First-principles data

NaTbO₂ (R3̄m) was studied in r2SCAN (remark: 4f moments left out), where its net magnetic moment equals 0.00 μB per atom.
Au₄Sn₅ (P6₃/mmc) was studied in r2SCAN, where its volume equals 23.8 Å³ per atom.
Within r2SCAN, Zr2VCo3 (R-3m) is found to have a volume of 14.3 Å³ per atom.
Within r2SCAN with spin-orbit coupling, RbLaMg₇As₆ (R3) is found to have a split-off energy of the valence edge in r2SCAN of 0.267 eV, a spin splitting at the valence edge in r2SCAN of 5 meV, a Rashba coefficient of the valence edge in r2SCAN of 0.14 eV Å, a share of the valence edge's spins on one axis in r2SCAN of 46 % and an overall share of the valence edge's spins on one axis in r2SCAN of 38 %.
Within HSE06, Na₃B₃OBr (I4/mmm) is found to have a calculated band gap of 1.62 eV.
PbHgF₄ (I4₁/amd) was studied in HSE06, where its calculated band gap equals 3.99 eV.
Fe3Ir (P63/mmc) was studied in PBE, where its calculated band gap equals 0.00 eV.
Within r2SCAN+rVV10, NaEu₂BiO₆ (R3) is found to have a largest atomic moment of 5.99 μB, a magnetisation of 0.96 T and a lead of parallel spins over the best other order of 3 meV per magnetic atom.
Cs₂CuFeCl₆ (I4/mmm) was studied in r2SCAN+U+rVV10, where its largest atomic moment equals 3.91 μB, its magnetisation equals 0.00 T and its lead of parallel spins over the best other order equals -80 meV per magnetic atom.
Within r2SCAN, Fe4RuRh3 (Im-3m) is found to have a density of 9.79 g/cm³, a cohesive energy of 5.34 eV/atom and a states at Fermi level of 0.39 per eV per atom.
Within a Pourbaix diagram (r2SCAN+U, with tabulated energies of ions and oxides), MnTaO₄ (P2/c) is found to have a largest share of its atoms other than O and H that dissolve or leave as gas at pH 0 from 1.23 to 1.8 V of 50 %, a volume of the solids with oxygen that it turns into where it is least stable at pH 0 from 1.23 to 1.8 V, over its own of 0.6 and a largest driving force to decompose in water at pH 0 from 1.23 to 1.8 V of 0.24 eV per atom.
Rb₂Sn₂O₃ (I2₁3) was studied in PBE, where its calculated least direct gap equals 1.52 eV.
CeNi₄B (P6/mmm) (non-spin-polarized) was studied in r2SCAN, where its formation energy equals -0.42 eV per atom.
Within r2SCAN, MnFe₄Ru₇Ga₄ (P4̄3m) is found to have a net magnetic moment of 0.70 μB per atom.
NaHf₂N₃ (P3̄m1) was studied in PBE, where its calculated least direct gap equals 2.60 eV.
When CsSnCl3 (P21/c) is measured, the optical gap is 3.33 eV (at room temperature, by UV-visible absorption spectroscopy, on a powder). CsSnCl3 (P21/c) was studied in PBE, where its calculated band gap equals 2.98 eV.